Computed values

NaCl-type chromium monocarbide
functional: WC
density of electronic states g(E) within roughly 0.2 eV on either side of the Fermi level: 1.039 states/eV per atom
mean Fermi velocity ⟨v_F⟩: 2.451 10⁵ m/s
degree of spin polarisation around E_F: 52.56 %
highest spin moment of any atom: 1.355 μB

Ti₂ZnSn (P4/mmm), lattice fixed to that of Ti₂ZnAl
functional: r²SCAN+SOC
density of electronic states g(E) within roughly 0.2 eV on either side of the Fermi level: 0.755 states/eV per atom
mean Fermi velocity ⟨v_F⟩: 3.338 10⁵ m/s

Ti₄N₃ (Cmmm), -2.25% [010] uniaxial strain
functional: PBEsol
density of electronic states g(E) within roughly 0.2 eV on either side of the Fermi level: 0.488 states/eV per atom
strain-induced change in total energy: 6.108 meV atom⁻¹
uniaxial stress (tension positive): -8.393 GPa

BaFe₂C₂ (I4/mmm)
functional: LDA (VWN)
density of electronic states g(E) within roughly 0.2 eV on either side of the Fermi level: 0.668 states/eV per atom

W₄Ag (I4/m)
functional: r²SCAN+SOC
remark: doubtful: the average over energy may be far from the value at the Fermi level itself, and can even change the other way
density of electronic states g(E) within roughly 0.2 eV on either side of the Fermi level: 0.683 states/eV per atom

YPb₂ (Cmcm), biaxially strained by +1.5% in the (100) plane
functional: HSEsol+SOC
remark: doubtful
density of electronic states g(E) within roughly 0.2 eV on either side of the Fermi level: 0.464 states/eV per atom

LaYMn₂Co₂P₄ (C222)
functional: PBEsol+SOC
density of electronic states g(E) within roughly 0.2 eV on either side of the Fermi level: 0.461 states/eV per atom

BaLaZn₂Si₂ (P3̄m1), biaxially strained by -1% in the (0001) plane
functional: PBEsol
density of electronic states g(E) within roughly 0.2 eV on either side of the Fermi level: 0.630 states/eV per atom
strain-induced change in total energy: 2.250 meV atom⁻¹
mean in-plane stress (negative in compression): -1.555 GPa

L12 Fe3Ga (Pm-3m), +2% biaxial strain in the (001) plane, other dimensions held
functional: r²SCAN+SOC
density of electronic states g(E) within roughly 0.2 eV on either side of the Fermi level: 0.485 states/eV per atom
highest spin moment of any atom: 2.613 μB
magnitude of the largest atomic orbital magnetic moment: 0.052 μB
experiment: unstrained Fe3Ga (Fm-3m): ordered moment 1.7 μB (for Fe)

Cu₂CdGeSe₂Te₂ (Fmm2)
functional: TM
density of electronic states g(E) within roughly 0.2 eV on either side of the Fermi level: 0.041 states/eV per atom

Ti₃NiN (Cmcm), lattice fixed to that of Zr₃NiN
functional: optPBE-vdW
density of electronic states g(E) within roughly 0.2 eV on either side of the Fermi level: 0.937 states/eV per atom

Pt₂S₃Te (P3m1), biaxially strained by +3% in the (0001) plane
functional: HSE06+D3(BJ)
density of electronic states g(E) within roughly 0.2 eV on either side of the Fermi level: 0.142 states/eV per atom
strain-induced change in total energy: 23.19 meV atom⁻¹
mean in-plane stress (negative in compression): 6.742 GPa

AgCu (I4₁/amd)
functional: BLYP
density of electronic states g(E) within roughly 0.2 eV on either side of the Fermi level: 0.286 states/eV per atom
mean Fermi velocity ⟨v_F⟩: 12.39 10⁵ m/s

LiRh2In (Fm-3m)
functional: r²SCAN+SOC
density of electronic states g(E) within roughly 0.2 eV on either side of the Fermi level: 0.670 states/eV per atom
mean Fermi velocity ⟨v_F⟩: 5.388 10⁵ m/s

Ni₂GaAl (Fm3̄m)
functional: PBEsol
density of electronic states g(E) within roughly 0.2 eV on either side of the Fermi level: 0.419 states/eV per atom
mean Fermi velocity ⟨v_F⟩: 7.224 10⁵ m/s
G_Hill: 62.30 GPa
aggregate Young's modulus Y (VRH): 167.2 GPa
second-order elastic constant C11: 208.3 GPa
second-order elastic constant C12: 160.7 GPa

Au2AgZn (Pm)
functional: r²SCAN
density of electronic states g(E) within roughly 0.2 eV on either side of the Fermi level: 0.269 states/eV per atom
Drude plasma energy ħω_p averaged over directions: 7.750 eV
orientation-averaged ρλ product: 10.26 10⁻¹⁶ Ω m²